When tetragonal Rb2KTcO4 (No. 82) is calculated with HSE06, the average volume per atom is 20.7 A^3/atom.
We ran r²SCAN on monoclinic ZrTaPd10 (No. 12) and found that its average volume per atom is 15.4 A^3/atom.
When MnPtBr6 (R-3) is calculated with HSE06 (remark: not the ground state), the average volume per atom is 26.9 A^3/atom.
When CsHO (Cmc21) is calculated with r2SCAN+rVV10, the average volume per atom is 17.8 A^3/atom.
When InAl2Sn (Fm-3m) is calculated with LDA, the average volume per atom is 21.4 A^3/atom.
When tetragonal SrCuGe (No. 109) is calculated with PET-MAD-S 1.6 (machine-learned potential), the average volume per atom is 23.1 A^3/atom.
We ran HSE06 on trigonal HgZn3STe3 (No. 156) and found that its average volume per atom is 28.2 A^3/atom.
We ran SOGGA11 on monoclinic CoPt2 (No. 12) and found that its average volume per atom is 14.2 A^3/atom.
We ran GGA-PBEsol on AgSb3 (R-3m) and found that its average volume per atom is 25.5 A^3/atom.
Experiment gives BaAl2O4 (P6322) a volume of 14.82 Å³/atom (diffraction). When BaAl2O4 (I41/a) is calculated with r²SCAN, the average volume per atom is 13.2 A^3/atom.
When tetragonal In2AlGaSe4 (No. 121) is calculated with SCAN+rVV10, the average volume per atom is 25.3 A^3/atom.
We ran HSE06 on hexagonal W4AuSnC2 (No. 187) and found that its average volume per atom is 14.2 A^3/atom.
When rhombohedral Cd5SSe3Te (No. 160) (-1.2% [11-20] uniaxial strain) is calculated with HSE06, the average volume per atom is 29.3 A^3/atom.
When monoclinic Rb2KInBr4 (No. 10) (+1% [001] uniaxial strain) is calculated with WC, the average volume per atom is 37.9 A^3/atom.
When Ti2CoAl3 (P4/mmm) is calculated with BLYP, the average volume per atom is 15.1 A^3/atom.
Experiment gives Ti3Ir (Pm-3n) a volume of 15.64 Å³/atom (diffraction). We ran r²SCAN on orthorhombic Ti3Ir (No. 71) and found that its average volume per atom is 15.6 A^3/atom.